Computed values

Crystal & Space group & Case & Functional & E$_f$ [eV atom⁻¹] & measured \\
\hline
Li24RuNb7O28 & P1 & - & r²SCAN & -2.38 & - \\
cubic In$_2$O$_3$ & - & NSP calculation & r2SCAN+rVV10 & -1.91 & In2O3 (Ia-3): formation enthalpy = -925.8 kJ/mol, or -1.919 eV/atom (298 K, Kubaschewski thermochemical tables) \\
Hg$_2$OS & I$\bar{4}$2d & - & r²SCAN & -0.20 & - \\
Al$_{38}$Co$_{12}$He & Cm & NSP calculation & r²SCAN & -0.31 & - \\
GeSi3 & P-4m2 & - & r2SCAN+rVV10 & 0.01 & - \\
cohenite (CFe$_3$) & - & - & r²SCAN & 0.16 & formation enthalpy = 0.0544 eV/atom (298 K) \\
Ta$_8$Ru$_{32}$Zn$_{24}$C (tantalum ruthenium zinc carbide) & I4mm & NSP calculation & r²SCAN & -0.13 & - \\
PdAs$_2$ (palladium arsenide) & Pnnm & - & r²SCAN & -0.32 & - \\
OsW$_7$S$_{16}$ (osmium tungsten sulfide) & Cm & - & HSE06+D3 & -0.77 & - \\
Hf3Zn3N & Fd-3m & - & r2SCAN+rVV10 & -0.83 & - \\
ordered Zr$_{0.25}$Ti$_{0.75}$N & Cmmm & - & r²SCAN & -1.89 & - \\
Bi15Mg32AsO72 & P3 & - & r²SCAN & -2.05 & - \\
YbMnO$_3$ (ytterbium manganese oxide) & Pnma & - & r²SCAN & -2.84 & - \\
AsK$_3$Se$_3$ & P2$_1$3 & - & r2SCAN+rVV10 & -1.07 & - \\
As$_3$CuGe$_2$ & Cc & - & r2SCAN+rVV10 & -0.06 & - \\
BaCu$_2$Te$_2$ (barium copper telluride) & Pnma & - & r2SCANh & -0.95 & - \\
Y$_{16}$FeW$_7$O$_{48}$ (yttrium iron tungsten oxide) & P1 & - & r²SCAN & -3.21 & - \\
Pt & - & - & r2SCAN+rVV10 & 0.00 & - \\
NiBeP & Pnma & no spin & r²SCAN & -0.29 & - \\
ordered AgCd$_{0.75}$Zn$_{0.25}$ & P4/mmm & - & r²SCAN & -0.06 & - \\
β-Nb2N & P-31m & - & r²SCAN & -1.05 & formation enthalpy = -255.6 kJ/mol, or -0.8832 eV/atom (298.15 K, combustion bomb calorimetry) \\
SrBe$_3$O$_4$ (strontium beryllium oxide) & P$\bar{6}$2c & - & r2SCAN+rVV10 & -3.03 & - \\
schafarzikite-type O$_4$Sb$_2$Zn & - & - & HSE06 & -1.35 & - \\
GaMg$_2$N$_4$Sb & Pc & - & r²SCAN & -0.57 & - \\